Computed values

C28H14S2 [P-1]
functional: DD-RSH-CAM
calculated band gap: 2.9 eV

rhombohedral Rb2CaSe2O8 [R-3m]
functional: SevenNet-l3i5 (machine-learned potential)
volume: 16 Å³/atom

trigonal GaAl4BAs6 [P3m1]
functional: HSE06
formation energy: -0.4 eV/atom

monoclinic In3Al2Sb3As2 [Cm]
functional: PET-OMat-S (machine-learned potential)
formation energy: -0.2 eV/atom

V2WMo2 [R-3m]
functional: r2SCAN+rVV10
calculated band gap: 0.0 eV

Ga4TeSe3 [Cm], +0.8% uniaxial strain along [010]
functional: rev-vdW-DF2
volume: 27 Å³/atom

monoclinic Mg3HgSSe3 [Pm]
functional: r2SCAN
calculated smallest direct gap: 1.730 eV

hexagonal FeGe [P6/mmm], +3% uniaxial strain along [0001]
functional: MACE-MPA-0 (machine-learned potential)
volume: 15 Å³/atom
lab value: unstrained FeGe (P213): volume 12.89 Å³/atom (diffraction)